Simulation summary

| Compound | Symmetry | System | observed | Method | Remark | Result |
|---|---|---|---|---|---|---|
| Hf4CN2 | I-4m2 | -1.6% biaxial strain in the (100) plane | - | DFT (PBEsol) | - | lattice parameter c 8.960 angstrom; crystallographic density Dx 13.75 g/cm³; average nearest-neighbor distance ⟨dNN⟩ 2.193 angstrom; d_min(N–first shell) 2.149 angstrom; largest N–ligand distance in the first coordination shell 2.289 angstrom; strain along the (100) plane normal 1.373 % |
| Fe6PtPd5 | P4/mmm | -1.6% uniaxial strain along [100] | - | DFT (PBE) | - | lattice parameter c 22.82 angstrom; crystallographic density Dx 10.70 g/cm³; average nearest-neighbor distance ⟨dNN⟩ 2.665 angstrom; d_min(Pt–first shell) 2.665 angstrom; largest Pt–ligand distance in the first coordination shell 2.709 angstrom; average Poisson strain 0.395 % |
| ZnPb2N2 | I4/mmm | at p = 10 GPa | - | DFT (PBEsol) | doubtful | lattice parameter c 11.73 angstrom; d_min(Pb–first shell) 2.292 angstrom; largest Pb–ligand distance in the first coordination shell 2.292 angstrom |
| TaP | I41md | uniaxially strained by -4.5% along [100] | unstrained TaP (I41md): density = 11.143 g/cm³ (X-ray); unstrained TaP (NbAs type, I41md): a = 3.319, c = 11.341 Å | DFT (PBEsol) | - | lattice parameter c 11.46 angstrom; crystallographic density Dx 11.52 g/cm³; average nearest-neighbor distance ⟨dNN⟩ 2.498 angstrom; d_min(Ta–first shell) 2.493 angstrom; largest Ta–ligand distance in the first coordination shell 2.521 angstrom; average Poisson strain 1.565 % |
| CuBiSeO | P4/nmm | uniaxially strained by +0.8% along [100] | unstrained CuBiSeO (P4/nmm): density = 8.9 g/cm³ (298 K, theoretical density from cell); unstrained CuBiSeO (ZrCuSiAs-type tetragonal, P4/nmm): a = 3.926, c = 8.918 Å (ceramic, 300 K, XRD Rietveld refinement) | DFT (PBE) | - | lattice parameter c 9.048 angstrom; crystallographic density Dx 8.598 g/cm³; average nearest-neighbor distance ⟨dNN⟩ 2.434 angstrom; d_min(Se–first shell) 2.522 angstrom; largest Se–ligand distance in the first coordination shell 2.529 angstrom |
| SnGeTe2 | R-3m | uniaxially strained by +1% along [11-20] | - | DFT (PBEsol) | - | lattice parameter c 21.11 angstrom; crystallographic density Dx 6.510 g/cm³; average nearest-neighbor distance ⟨dNN⟩ 3.013 angstrom; d_min(Sn–first shell) 3.127 angstrom; largest Sn–ligand distance in the first coordination shell 3.133 angstrom; average Poisson strain -0.265 % |
| SnPbO3 | P4mm | - | - | rVV10 | doubtful | lattice parameter c 4.208 angstrom |
| SiO2 | Ima2 | - | SiO2 (amorphous, fused quartz glass): density = 2.2 g/cm³ (293 K) | DFT (PBEsol) | - | lattice parameter c 5.143 angstrom; crystallographic density Dx 1.827 g/cm³; average nearest-neighbor distance ⟨dNN⟩ 1.616 angstrom; shortest distance between silicon and a neighbouring atom 1.609 angstrom |
| CdZnS2 | P63mc | -2% biaxial strain in the (10-10) plane | - | DFT (PBEsol) | - | lattice parameter c 12.80 angstrom; crystallographic density Dx 4.670 g/cm³; average nearest-neighbor distance ⟨dNN⟩ 2.355 angstrom; d_min(S–first shell) 2.296 angstrom; largest S–ligand distance in the first coordination shell 2.489 angstrom; strain along the (10-10) plane normal 2.109 % |
| SiF4 | I4/mmm | at p = 2 GPa | - | r2SCAN+D3(BJ) | doubtful | lattice parameter c 7.715 angstrom |
| Sn3CuZr5 | P63/mcm | uniaxially strained by -1% along [11-20] | unstrained Sn3CuZr5 (P63/mcm): a = 8.6, c = 5.868 Å (X-ray diffraction) | DFT (PBEsol) | - | lattice parameter c 5.816 angstrom; crystallographic density Dx 7.942 g/cm³; average nearest-neighbor distance ⟨dNN⟩ 2.801 angstrom; d_min(Sn–first shell) 2.898 angstrom; largest Sn–ligand distance in the first coordination shell 3.090 angstrom; average Poisson strain 0.255 % |
| RuNiGe4 | R-3m | +1% uniaxial strain along [11-20] | - | DFT (PBEsol) | - | lattice parameter c 20.05 angstrom; crystallographic density Dx 7.808 g/cm³; average nearest-neighbor distance ⟨dNN⟩ 2.465 angstrom; d_min(Ni–first shell) 2.444 angstrom; largest Ni–ligand distance in the first coordination shell 2.487 angstrom; average Poisson strain -0.418 % |
| BaSrBi6 | P4/mmm | -2% uniaxial strain along [100] | - | DFT (PBEsol) | - | lattice parameter c 10.27 angstrom; crystallographic density Dx 9.654 g/cm³; average nearest-neighbor distance ⟨dNN⟩ 3.515 angstrom; d_min(Sr–first shell) 3.507 angstrom; largest Sr–ligand distance in the first coordination shell 3.569 angstrom; average Poisson strain 0.864 % |
| Hg2MnLu | P4/mmm | (100) plane strained biaxially by -1% | - | DFT (PBEsol) | - | lattice parameter c 6.746 angstrom; crystallographic density Dx 13.15 g/cm³; average nearest-neighbor distance ⟨dNN⟩ 2.911 angstrom; d_min(Mn–first shell) 2.860 angstrom; largest Mn–ligand distance in the first coordination shell 2.860 angstrom; strain along the (100) plane normal 1.352 % |
| GaZnYO4 | R3m | (10-10) plane strained biaxially by -1.6% | - | DFT (PBEsol) | - | lattice parameter c 24.63 angstrom; crystallographic density Dx 5.671 g/cm³; average nearest-neighbor distance ⟨dNN⟩ 1.965 angstrom; d_min(Zn–first shell) 1.941 angstrom; largest Zn–ligand distance in the first coordination shell 2.033 angstrom; strain along the (10-10) plane normal 1.723 % |
| PtCoMn | I4mm | (100) plane strained biaxially by +1.5% | - | DFT (PBEsol) | - | lattice parameter c 8.983 angstrom; crystallographic density Dx 13.54 g/cm³; average nearest-neighbor distance ⟨dNN⟩ 2.469 angstrom; d_min(Pt–first shell) 2.599 angstrom; largest Pt–ligand distance in the first coordination shell 2.966 angstrom; strain along the (100) plane normal -2.679 % |